We ran GLLB-SC on Cd<sub>5</sub>ZnSe<sub>4</sub>Te<sub>2</sub> in Cm and found that its calculated band-gap energy is 1.10 eV.

We ran HSE on Y<sub>3</sub>Zn<sub>2</sub>CdIn<sub>6</sub> in C2/m (+2% uniaxial strain along [010]) and found that its calculated band-gap energy is 0.00 eV.

We ran HSE on TiWS<sub>2</sub>Te<sub>2</sub> in P-6m2 and found that its calculated band-gap energy is 0.00 eV.

When RuRh in P-6m2 is calculated with r²SCAN, the calculated band-gap energy is 0.00 eV.

When Sc<sub>3</sub>CoIn<sub>2</sub> in P4/mmm (-2.4% biaxial strain in the (110) plane) is calculated with HSE, the calculated band-gap energy is 0.00 eV.

We ran r²SCAN on Ti<sub>2</sub>NbMo<sub>3</sub>N<sub>6</sub> in R3 and found that its calculated band-gap energy is 0.00 eV.

When ScAgGa in P-6m2 (+0.75% uniaxial strain along [1-100]) is calculated with LDA, the calculated band-gap energy is 0.00 eV.

When Zr<sub>2</sub>AgAs<sub>4</sub> in P-4m2 is calculated with r²SCAN, the calculated band-gap energy is 0.00 eV.

We ran HSE06+D3(BJ) on copper selenite in P-1 (remark: not the ground state) and found that its calculated band-gap energy is 3.01 eV. Measurements on CuSeO3 (phase not stated) find a band gap of 3.9 eV.

When GaAl2P3 in P3m1 is calculated with GW (G0W0 from PBE), the calculated band-gap energy is 2.16 eV.

We ran vdW-DF2 on In<sub>2</sub>Ga<sub>2</sub>PAs<sub>3</sub> in P3m1 and found that its calculated band-gap energy is 0.00 eV.

We ran GGA-PBEsol on In4N2PAs in P3m1 and found that its calculated band-gap energy is 0.00 eV.

When Ti<sub>2</sub>AlO in P6<sub>3</sub>/mmc is calculated with HSE, the calculated band-gap energy is 0.00 eV.

When ZnAsTe in Pmn2<sub>1</sub> (on the lattice of CoAsTe) is calculated with HISS, the calculated band-gap energy is 0.00 eV.

When Fe<sub>3</sub>IrN in Pm-3m is calculated with LDA, the calculated band-gap energy is 0.00 eV.

We ran evGW0@PBEsol on MgCd<sub>4</sub>Se<sub>5</sub> in I-4 and found that its calculated band-gap energy is 1.76 eV.

We ran HISS on Cd<sub>3</sub>In<sub>2</sub>GaP<sub>3</sub>Se<sub>3</sub> in Cm and found that its calculated band-gap energy is 1.87 eV.

When fcc silver (+2% uniaxial strain along [110]) is calculated with TASK, the calculated band-gap energy is 0.00 eV. Experimentally, unstrained Ag (Fm-3m) has a band gap of 0 eV (a metal, no gap).

We ran BLYP on La<sub>2</sub>TaNb<sub>3</sub>Co<sub>4</sub> in C222 and found that its calculated band-gap energy is 0.00 eV.

We ran HSE on B1 cadmium sulfide (+3% uniaxial strain along [001]) and found that its calculated band-gap energy is 1.07 eV. Experimentally, unstrained CdS (P63mc) has a band gap of 2.58 eV (at 1.3 K).

When CaPdCoP<sub>2</sub> in F222 is calculated with r²SCAN, the calculated band-gap energy is 0.00 eV.

We ran GGA-PBEsol on CoBiS in Pmn2<sub>1</sub> and found that its calculated band-gap energy is 0.00 eV.

When HfWTi2C4 in R3m is calculated with HSE, the calculated band-gap energy is 0.00 eV.

When WAlS<sub>4</sub> in Cmmm (+5.4% shear strain between [100] and [001]) is calculated with r²SCAN, the calculated band-gap energy is 0.00 eV.